Computed values

According to DFT-PBEsol, ordered In0.5Ga0.5N [P-4m2, No. 115] (sheared by +3.6% between the [110] and [001] axes) (remark: without LO-TO splitting) has a highest optical phonon frequency at Γ of 612 1/cm.

According to DFT (LDA), ferroelectric lithium tantalate [R3c, No. 161] has an atomic volume of 10.2 A^3/atom. In experiments on it, the volume is 10.56 Å³/atom (diffraction).

At the HSE06@PBE level, Ta2O5 (tantalum pentoxide) [Pmmn, No. 59] shows a calculated energy band gap of 4.00 eV. Experiment gives Ta2O5 (phase not stated) a band gap of 4.2 eV (300 K).

At the DFT-PBEsol level, Ti3VSi8 [C222] (+2% biaxial strain in the (001) plane) shows a density of states within about 0.4 eV of the Fermi energy of 0.361 states/eV per atom, a strain energy of 13.08 meV/atom and an average in-plane stress (tensile positive) of 7.465 GPa.

At the DFT (LDA) level, MgPbS5Zn3 [R3m, No. 160] shows a calculated minimum direct energy gap of 1.134 eV.

At the DFT-PBEsol level, AgCZr2 [P6_3/mmc, No. 194] (biaxially strained by +1% in the (0001) plane, cell otherwise fixed) shows a mean distance to the closest neighbouring atom of 2.477 angstrom, a d_min(C–first shell) of 2.285 angstrom and a maximum first-shell C–neighbour separation r_max of 2.285 angstrom.

According to DFT-PBE, TlGaSe2 [I222] (+3% uniaxial strain along [010], other dimensions held) has a mh* (harmonic average over directions) of 0.596 m_0, a strain energy of 2.465 meV/atom and an axial stress under uniaxial loading (tensile positive) of 0.994 GPa.

At the PET-OMat-S (machine-learned potential) level, MoNbO5 [Amm2, No. 38] shows an atomic volume of 14.1 A^3/atom.

At the DFT-PBEsol level, CaCu2Ge2 [I4/mmm] shows a density of states within about 0.2 eV of the Fermi energy of 0.304 states/eV per atom, a direction-averaged Drude plasma frequency of 6.016 eV, a Drude ħω_p (ab-plane component) of 5.420 eV, a c-axis unscreened plasma energy of 7.058 eV, a ρ × λ (directional average) of 12.31 10⁻¹⁶ Ω m² and a basal-plane ρλ of 14.62 10⁻¹⁶ Ω m².

At the DFT-PBE level, C2N2Ta3W [Cm, No. 8] ((100)-plane biaxial strain: +2.4%) shows an atomic volume of 11.5 A^3/atom.

According to DFT-PBEsol, Ga3AlN4 [Pm] (at 5 GPa) has a unit-cell parameter a of 5.099 angstrom, a lattice parameter b of 3.138 angstrom, a unit-cell edge length c of 5.432 angstrom, a density of 5.582 g/cm3, a mean distance to the closest neighbouring atom of 1.903 angstrom and a d_min(Al–first shell) of 1.879 angstrom.

According to DFT (LDA), CoCu [R-3m, No. 166] (uniaxial strain ε = +0.75% along [11-20]) has a density of states within about 0.2 eV of the Fermi energy of 1.068 states/eV per atom, a mean Fermi velocity ⟨vF⟩ of 3.240 10⁵ m/s, a spin polarization near the Fermi level of -65.74 % and a maximum site-projected spin moment of 1.551 μB.

At the WC level, LiRu2Tl [I4/mmm, No. 139] shows a total magnetic moment per atom of 0.30 μB per atom.

According to DFT-r2SCAN, Be [P63/mmc] has a density of states within about 0.2 eV of the Fermi energy of 0.054 states/eV per atom.

At the PET-OMat-S (machine-learned potential) level, Al2C3N3V8 [P3m1, No. 156] shows an atomic volume of 10.4 A^3/atom.

At the PBE+D3(BJ) level, matlockite-type ClFSr [P4/nmm, No. 129] shows an atomic volume of 20.1 A^3/atom. When it is measured, the volume is 19.74 Å³/atom (diffraction).

According to HSE06@PBE, an isolated sheet of ordered In0.75Ga0.25Se (εyy = +4.8%, other strain components zero, y in-plane and ⊥ shortest lattice vector) has an ionization potential of 6.25 eV.

At the SevenNet-l3i5 (machine-learned potential) level, Sc2InN3 [P-3m1] shows a shear modulus (VRH average) of 98.78 GPa, an E_VRH of 250.4 GPa, an elastic stiffness c11 of 336.1 GPa, an elastic stiffness c12 of 115.3 GPa, an elastic stiffness c13 of 99.95 GPa and an elastic stiffness c33 of 316.4 GPa.

According to DFT-PBE, CdPbTe2 [P3m1, No. 156] (remark: doubtful: it includes the strain energy of another functional's geometry) has a heat of formation of -0.32 eV atom⁻¹.

At the PBE+U level, CrNi3O8Zn2 [R-3m, No. 166] shows a total magnetic moment per atom of 0.43 μB per atom.

At the PET-MAD-S 1.6 (machine-learned potential) level, 4H-SiC [P63mc] (started as P63mc (form 1)) shows an atomic volume of 10.4 A^3/atom. In the lab, SiC (R3m) shows a volume of 10.36 Å³/atom (diffraction).

At the DFT-PBEsol level, Cd2HgS5Zn2 [R3m, No. 160] ((0001)-plane biaxial strain: +1%) shows an atomic volume of 23.2 A^3/atom.

According to DFT-PBEsol, Hf2TiC3 [Immm] has an atomic volume of 11.5 A^3/atom.

At the rev-vdW-DF2 level, B1 zirconium nitride (uniaxial strain ε = +2.25% along [001]) shows an atomic volume of 12.3 A^3/atom. Measurements on unstrained ZrN (Fm-3m) find a volume of 11.99 Å³/atom (diffraction).

According to PBE+U, GdRuSi3 [Pm-3m, No. 221] has a maximum site-projected spin moment of 6.890 μB.

According to SCAN, LiH [Fm-3m] has a compression modulus of 36 GPa. Experimentally, LiH (Fm-3m) has a bulk modulus of 32.35 GPa (single crystal, 298 K, 7Li isotope, adiabatic).

According to DFT (LDA), Hf3S6Se2Zr [Pm, No. 6] ((001)-plane biaxial strain: +1.5%) has a mh* (harmonic average over directions) of 0.502 m_0, a strain energy of 5.080 meV/atom and an average in-plane stress (tensile positive) of 2.503 GPa.

At the GFN1-xTB (tight binding) level, CaF2-type nickel disilicide (biaxially strained by -2.4% in the (110) plane, cell otherwise fixed) shows a strain energy of 11.72 meV/atom and an average in-plane stress (tensile positive) of -5.651 GPa.

According to DFT-r2SCAN, LiCdAuSn [F-43m] (on the lattice of LiMgAuSn) has a density of states within about 0.2 eV of the Fermi energy of 0.204 states/eV per atom and a mean Fermi velocity ⟨vF⟩ of 11.15 10⁵ m/s.

According to DFT-PBE, AgGdS2 [R3m, No. 160] ((0001)-plane biaxial strain: -3.6%) has a total magnetic moment per atom of 1.75 μB per atom.

At the DFT-PBE level, LaFeO3 (lanthanum ferrite) [R3m, No. 160] shows a density of 6.496 g/cm3, a mean distance to the closest neighbouring atom of 2.035 angstrom, a unit-cell parameter a of 5.570 angstrom, a unit-cell edge length c of 6.930 angstrom and a mean La-site bond distance (CN = 3) of 2.482 angstrom. As measured, LaFeO3 (orthorhombic perovskite, Pbnm, Pnma) has a density of 6.705 g/cm³ (powder, XRD Rietveld refinement).

At the DFT-PBE level, CdMg4O6Zn [Cm, No. 8] shows a density of 3.808 g/cm3, a mean distance to the closest neighbouring atom of 2.024 angstrom, a unit-cell parameter a of 7.236 angstrom, a lattice parameter b of 5.668 angstrom, a unit-cell edge length c of 7.891 angstrom and a conventional unit cell angle β of 90.58 deg.